PET-OMat-S (machine-learned potential) gives LiCaFeO3 (space group C2, monoclinic) a volume of 11.4 Å³/atom.
LDA predicts that Rb2ScRuO6 (space group Fm-3m) has a volume of 12.5 Å³/atom.
G0W0+BSE gives perovskite strontium tin oxide (space group Pnma, orthorhombic) a refractive index at 589 nm with excitons of 2.014.
LDA gives TaHf2S2Se4 (space group P3m1) a density of states within about 0.2 eV of the Fermi level of 0.324 states/eV per atom.
GFN1-xTB (tight binding) predicts that Cu4I3Cl (space group P-43m, cubic) (-0.5% biaxial strain parallel to (001)) has a hole mass (harmonic mean over directions) of 1.091 m_e, an energy relative to the unstrained cell of 0.208 meV/atom and a mean in-plane stress, positive in tension of -0.245 GPa.
PET-OMat-S (machine-learned potential) gives Pd9HfPb2 (space group P-3m1) (remark: without LO-TO splitting) a top optical phonon of 178 cm-1.
HISS predicts that Mg4Pt2PdZn (space group R-3m) has a calculated band gap of 0.00 eV.
r2SCAN+rVV10 gives CHN5O3 (space group Cc, monoclinic) (-0.8% [001] uniaxial strain) a volume of 10.6 Å³/atom. When unstrained CHN5O3 (Cc) is measured, the volume is 11.22 Å³/atom (173 K, diffraction).
PBEsol+DMFT predicts that Co4PdAl5 (space group P4/mmm) has a calculated band gap of 0.00 eV.
HSE06 gives BaLaAlO4 (space group Imma) an energy of formation of -2.93 eV/atom.
r²SCAN gives TiNi7 (space group P-6m2) (remark: doubtful; without LO-TO splitting) a top optical phonon of 292 cm-1.
PET-OMat-S+D3(BJ) (machine-learned potential) predicts that monochlorogermane (GeH3Cl) (space group Cmc21, orthorhombic) (-2% biaxial strain parallel to (001)) has a volume of 15.5 Å³/atom.
HSE06+D3 predicts that elemental phosphorus (P) (space group R-3m, rhombohedral) (+1.2% [0001] uniaxial strain) has a calculated band gap of 3.75 eV. As measured, unstrained P (bulk phosphorene (black phosphorus)) has a band gap of 0.3 eV (298 K, bulk).
r²SCAN gives Zr5C4O (space group R-3m, rhombohedral) an energy of formation of -1.44 eV/atom.
PET-MAD-S 1.6 (machine-learned potential) gives sphalerite-type cadmium(II) selenide a shear modulus (Hill average) of 15.21 GPa, a Young's modulus (Hill average) of 41.27 GPa, an elastic constant C11 of 59.82 GPa, an elastic constant C12 of 42.07 GPa, an elastic constant C44 of 21.82 GPa and a Poisson's ratio (Hill average) of 0.357. As measured, CdSe (F-43m) has a Young's modulus of 53 GPa (film, on GaSb (211)B substrate, nanoindentation). As measured, CdSe (P63mc) has a shear modulus of 15.3 GPa and a Poisson's ratio of 0.38 (polycrystal, 295 K, from pulse-echo speeds of sound).
r²SCAN gives TiC (space group P-6m2) a density of 4.607 g/cm³, a mean distance to the nearest neighbour of 2.213 Å, a lattice constant a of 3.043 Å, a lattice constant c of 2.691 Å and a mean distance from the Ti site to its 6 nearest neighbours of 2.213 Å. Measurements on TiC (Fm-3m) find a density of 4.92 g/cm³ (298 K).